Simulation summary

[TM] TiPb2O6 [P-31m]: volume = 12.5 Å^3/atom
[MACE-MPA-0 (machine-learned potential)] Ni2Ag3 [R-3m]: elastic constant C44 = 33.13 GPa, Poisson's ratio νH in the Hill approximation = 0.337, vL (polycrystal) = 4.133 km/s, polycrystalline transverse sound velocity = 2.048 km/s, Debye characteristic temperature from elastic data = 275.9 K
[PBEsol] K2NaIrH6 [Fm-3m], +0.8% (110) biaxial strain: static k value = 9.1
[HSE06] Ti3NbAl4 [Pm]: formation energy from the elements = -0.42 eV per atom
[HSE03] Cu3Ga [Pm-3m]: computed energy gap = 0.00 eV
[DD-r2SCANH] K2CaCdSb2 [P-4m2]: computed smallest valence-to-conduction band gap at the same k-point = 1.670 eV
[r²SCAN] Sc2InN3 [Immm], +1.6% (010) biaxial strain (remark: without LO-TO splitting): highest Γ-point phonon frequency = 548 cm-1
[r²SCAN] Li2TlPBr6 [R-3]: volume = 30.1 Å^3/atom
[PBE0] Ba4Zn2SbAsBi2 [Cm], cell parameters taken from Sr4Zn2SbAsBi2: computed energy gap = 1.04 eV
[LDA] In2PbBr2I2 [C2/m] (remark: doubtful: it includes the strain energy of another functional's geometry): formation energy from the elements = -0.83 eV per atom
[DD-RSH-CAM] Ba2LuO3Cl [P4/nmm]: computed smallest valence-to-conduction band gap at the same k-point = 6.492 eV
[HSE06] NbRh2Cu [P4/mmm]: DOS within ~0.2 eV of EF = 0.171 states/eV per atom, mean magnitude of the group velocity on the Fermi surface = 6.196 10⁵ m/s, G_VRH = 109.5 GPa, VRH-averaged elastic modulus E = 285.4 GPa, elastic constant C11 = 350.4 GPa, elastic constant C12 = 156.6 GPa
[evGW0@PBEsol] NaIn2GaI4 [P2/m]: computed smallest valence-to-conduction band gap at the same k-point = 2.176 eV
[PET-OMAD-S (machine-learned potential)] BaS3 [Aea2]: volume = 27.4 Å^3/atom [measured: BaS3 (P21212): volume = 24.16 Å³/atom (diffraction)]
[PBEsol] WRuAg2 [Cmcm]: computed energy gap = 0.00 eV
[PET-MAD-S 1.6 (machine-learned potential)] Hf4RhGa [P4/mmm]: elastic constant C44 = 76.27 GPa, Poisson's ratio νH in the Hill approximation = 0.333, vL (polycrystal) = 3.769 km/s, polycrystalline transverse sound velocity = 1.884 km/s, Debye characteristic temperature from elastic data = 235.3 K
[r2SCAN+rVV10] LaFeGa5 [P4/mmm] (remark: not the ground state; doubtful): formation energy from the elements = -0.29 eV per atom
[HSE06] CaIrGe2 [R-3m]: DOS within ~0.2 eV of EF = 0.474 states/eV per atom, mean magnitude of the group velocity on the Fermi surface = 5.005 10⁵ m/s, G_VRH = 29.42 GPa, VRH-averaged elastic modulus E = 79.43 GPa, elastic constant C11 = 195.8 GPa, elastic constant C12 = 112.8 GPa
[PBEsol] Zn2SnO4 [I-42m] (remark: without LO-TO splitting): highest Γ-point phonon frequency = 651 cm-1 [measured: Zn2SnO4 (inverse spinel, Fd-3m): highest zone-centre phonon = 667 cm⁻¹ (ceramic, 300 K, Raman spectroscopy)]
[HSE06] YScAl2N4 [P4mm]: computed energy gap = 1.27 eV
[PBEsol] Au2SnSb [R3m]: formation energy from the elements = -0.06 eV per atom
[r2SCAN-L] Zr3TiBi2P2 [P3m1]: volume = 21.3 Å^3/atom
[PBEsol] Hg2SeTe [P3m1], +0.75% [1-100] uniaxial strain: strain energy per atom = 0.158 meV/atom, longitudinal stress in uniaxial tension (+) or compression (−) = 0.239 GPa
[LDA] MgRuAs [P-62m]: volume = 15.3 Å^3/atom
[PET-OMat-S (machine-learned potential)] 3C-AlN: lattice thermal conductivity at 300 K, averaged over x, y and z = 278.2 W m⁻¹ K⁻¹, κl,avg (300 K, no isotope scattering) = 278.6 W m⁻¹ K⁻¹ [measured: AlN (P63mc): thermal conductivity = 180 W/(m K) (substrate ceramic)]
[HSE06] La3Bi2Se [Immm], cell parameters taken from La3Bi2Te: DOS within ~0.2 eV of EF = 0.304 states/eV per atom
[HSE12] Ta3Mo2Co [P4/mmm]: computed energy gap = 0.00 eV
[PET-OMat-S (machine-learned potential)] TiHg2Cu3 [P-3m1] (remark: without LO-TO splitting): highest Γ-point phonon frequency = 191 cm-1
[PBEsol] Ba2P [Fm-3m]: elastic constant C44 = 6.48 GPa, free-carrier plasma energy averaged over all directions = 2.723 eV, directionally averaged resistivity–mean free path product = 24.59 10⁻¹⁶ Ω m², Poisson's ratio νH in the Hill approximation = 0.350, vL (polycrystal) = 3.159 km/s, polycrystalline transverse sound velocity = 1.516 km/s
[GFN1-xTB (tight binding)] NaAg4Br5 [I4/mmm], -1.6% (001) biaxial strain: frequency of the lowest Γ-point optical mode (negative values denote imaginary frequencies) = 17.55 cm-1
[WC] ScInN2 [Pmmn]: computed smallest valence-to-conduction band gap at the same k-point = 1.882 eV
[HISS] RbLiTeF6 [P312] (remark: without LO-TO splitting): highest Γ-point phonon frequency = 543 cm-1